GGA-PBEsol gives the tetragonal intermetallic Y5Sc4In4(101) surface in I4/m (4.4 Å thin film) a DOS within ~0.2 eV of E_F of 1.076 states/eV per atom.
HSE predicts that hexagonal intermetallic UOs2 in P63/mmc has a calculated energy gap of 0.00 eV.
GGA-PBEsol predicts that the tetragonal titanium manganese antimonide TiMnSb(001) surface in P4/nmm (6.0 Å thin film) has a DOS within ~0.2 eV of E_F of 0.428 states/eV per atom.
GGA-PBEsol gives tetragonal gold copper germanide Au3Cu2Ge in P4/mmm a formation energy from the elements of 0.00 eV/atom.
r²SCAN gives substitutional cadmium on the copper site in monoclinic intermetallic La8CoCu2 in C2/m (substituted fraction x = 1/6) a lattice parameter a of 19.28 Å, a unit-cell edge length b of 4.052 Å, a lattice parameter c of 8.828 Å, an average nearest-neighbor distance at the 7-coordinate dopant site of 3.269 Å and a ΔV_atom/V_atom of 0.997 %.
r²SCAN predicts that hexagonal strontium nickel germanide SrNi3Ge2 in P63/mmc has a mean atomic volume of 16.6 A^3/atom.
MS-B86bl gives the monoclinic intermetallic In2Sn(110) surface in C2/m (8.4 Å thin film) a work function Φ of 3.94 eV.
MS-PBEl predicts that a neutral Bi vacancy (site 1 of 3) in RhAu2Bi4 in C2/m (28-atom cell) has a DOS within ~0.4 eV of E_F of 0.517 states/eV per atom.
r²SCAN predicts that the (100) surface of CaTaNO2 in I4/mcm (5.4 Å film) has a surface formation energy of 1.22 J/m^2.
r²SCAN predicts that the (10-10) surface of MnCuGa in P-62m (14.1 Å film) has a work function Φ of 4.40 eV.
r²SCAN predicts that substitutional germanium on the tin site in orthorhombic intermetallic La5AuSn2 in Pbam (substituted fraction x = 1/8) has a ΔE_sub of 0.15 eV.
r²SCAN gives a neutral hydrogen interstitial defect in tetragonal molybdenum silicide MoSi in P4/nmm (32-atom simulation cell) a maximum change in position of a host atom of 0.062 Å.
GGA-PBEsol predicts that substitutional selenium on the sulfur site in rhombohedral lanthanum bismuth sulfide La2BiS in R-3m (25% Se doping) has a DOS within ~0.4 eV of E_F of 0.475 states/eV per atom.
SevenNet-l3i5 (machine-learned potential) predicts that substitutional gadolinium on the barium site (10-fold site) in monoclinic barium iridium oxide BaIrO3 in C2/c (substituted fraction x = 1/6) has a ΔE_sub of -1.34 eV.
GGA-PBEsol gives tetragonal barium iridium tin germanide BaIrSnGe in P4/nmm a DOS within ~0.4 eV of E_F of 0.437 states/eV per atom.
In the lab, NbPtSi (Pnma) shows a volume of 15.00 Å³/atom (diffraction). PET-OMAD-S (machine-learned potential) predicts that NbPtSi in Pnma has a mean atomic volume of 15.0 A^3/atom.
rev-vdW-DF2 predicts that a (110)-oriented film of intermetallic Hf3RhCu2 (≈9-Å-thick layer, film plane {110} in the underlying cubic frame, outermost Cu exchanged for Ni) has a calculated energy gap of 0.00 eV.
GGA-PBEsol gives Cd6SSe4Te in C2 a lowest optical phonon frequency at Γ (imaginary shown as negative) of 39.28 cm-1.
r²SCAN predicts that KLi2As in R-3m has a directionally averaged hole effective mass (harmonic mean) of 0.401 m_0.
r²SCAN gives the tetragonal intermetallic In8Al(100) surface in I4/mmm (5.1 Å thin film) a surface formation energy of 0.45 J/m^2.
GGA-PBEsol predicts that substitutional germanium on the gallium site (5-fold site) in orthorhombic intermetallic Ca2CuGa3Al4 in C222 (substituted fraction x = 1/9) has a DOS within ~0.4 eV of E_F of 0.285 states/eV per atom.
GGA-PBEsol gives the orthorhombic intermetallic Ba2SnBi2(001) surface in Immm (15.3 Å thin film) a work function Φ of 1.42 eV.
GGA-PBEsol gives monoclinic barium gold sulfide Ba2AuS3 in C2/m a lattice parameter a of 6.529 Å, a unit-cell edge length b of 15.38 Å and a lattice parameter c of 4.243 Å.
r²SCAN+rVV10 predicts that a neutral Se vacancy (site 1 of 6) in TaWMoSe6 in Cm (27-atom cell) has a mean outward NN displacement Δr around the defect of -0.077 Å and a maximum change in position of a host atom of 0.172 Å.
PET-OMat-S (machine-learned potential) gives monoclinic tin mercury selenide Sn5HgSe6 in C2/m a bulk modulus B of 45 GPa.
GGA-PBEsol predicts that substitutional nickel on the palladium site (site 3 of 3) in trigonal intermetallic Co11Pd3 in P3m1 (11.1% Ni doping) has a lattice parameter a of 2.541 Å, a lattice parameter c of 28.39 Å, an average nearest-neighbor distance at the 12-coordinate dopant site of 2.551 Å and a ΔV_atom/V_atom of -0.980 %.
HSE predicts that Sr substituting for K (site 2 of 3) in RbK3Au2P2 in Pm (1 in 12) (remark: doubtful: it includes the strain energy of another functional's geometry) has a ΔE_sub of 0.43 eV.
GGA-PBEsol gives monoclinic platinum telluride PtTe5 in P2/m (remark: without LO-TO splitting) a highest-frequency Γ mode without LO–TO splitting of 164 cm-1.
r²SCAN predicts that the tetragonal Cs3H2F(110) surface in I4/mmm (12.2 Å thin film) has a CBM depth below vacuum of 0.33 eV.
HSE06+D3 gives a freestanding sheet of monoclinic Sc2BiSbTe6 in Cm (layer count 1) a nearest-neighbor distance averaged over all atoms of 2.907 Å, an out-of-plane distance between the outermost atoms of 7.237 Å, a lattice parameter a of 4.181 Å and a unit-cell edge length b of 7.432 Å.
HSE predicts that a neutral sulfur interstitial in rhombohedral Cu2Cr3SbS8 in R-3m (28-atom simulation cell) has a DOS within ~0.4 eV of E_F of 0.042 states/eV per atom, a spin polarisation of the electronic states near the Fermi level of -31.68 %, a cell spin magnetic moment of 16 Bohr magnetons and a largest local spin magnetic moment μ_spin of 2.921 Bohr magnetons.
PET-OMAD-S (machine-learned potential) predicts that cubic intermetallic BaSrPdAg in F-43m has a polycrystalline shear modulus in the Voigt-Reuss-Hill approximation of 14.71 GPa, a Young's modulus (Voigt–Reuss–Hill average) of 38.72 GPa, an elastic constant C11 of 57.53 GPa, an elastic constant C12 of 23.89 GPa, an elastic constant C44 of 13.45 GPa and a Poisson's ratio from the Hill-averaged bulk and shear moduli of 0.316.